DFT results

Task: estimate the PET-OMat-S+D3(BJ) (machine-learned potential) result for Cu3VSSe3 (#160).
Answer: bulk modulus K 45 GPa

Task: estimate the SevenNet-l3i5 (machine-learned potential) result for HfNi6Sb (#123).
Answer: bulk modulus K 189 GPa

Q: What does DFT-r2SCAN give for YTi3N4 (#194) (lattice parameters set to YHf3N4 values)?
A: The bulk modulus K is 125 GPa.

Q: What does EAM (force field) give for Co2Pt3Ni2 (#160)?
A: The bulk modulus K is 201 GPa.

Task: estimate the SevenNet-0 (machine-learned potential) result for ZnInAsSe (#160).
Answer: bulk modulus K 46 GPa

Task: estimate the PET-OMat-S (machine-learned potential) result for Re3Cr2 (#123).
Answer: bulk modulus K 297 GPa

Q: What does DFT-r2SCAN give for Hf2NbGeO8 (Cmmm)?
A: The bulk modulus K is 214 GPa.

Q: What does DFT-r2SCAN give for Pb3ZnSe2Te2 (#25)?
A: The bulk modulus K is 33 GPa.

Experiment gives Co (Fm-3m) a bulk modulus of 182 GPa (300 K).
Task: estimate the PET-OMat-S (machine-learned potential) result for Co (Fm-3m).
Answer: bulk modulus K 169 GPa

Task: estimate the DFT-r2SCAN result for TiMo5 (#65).
Answer: bulk modulus K 244 GPa

Q: What does MACE-MPA-0 (machine-learned potential) give for MoIr3Mn2 (#12) (remark: not the ground state)?
A: The bulk modulus K is 203 GPa.

When BS (rhombohedral r-BS, R-3m) is measured, the bulk modulus is 42.2 GPa (powder, 300 K, synchrotron X-ray diffraction in diamond anvil cell).
Q: What does rev-vdW-DF2 give for BS (#164)?
A: The bulk modulus K is 58 GPa.

Q: What does PET-MAD-S 1.6 (machine-learned potential) give for K2CaZrSe4 (#10)?
A: The bulk modulus K is 39 GPa.

Task: estimate the r2SCAN+D3(BJ) result for As4Te2S (#166).
Answer: bulk modulus K 36 GPa

Q: What does SevenNet-0 (machine-learned potential) give for ZrNiAuSi2 (#119)?
A: The bulk modulus K is 163 GPa.

Q: What does DFT-r2SCAN give for RuPd4IrSi3 (#38)?
A: The bulk modulus K is 202 GPa.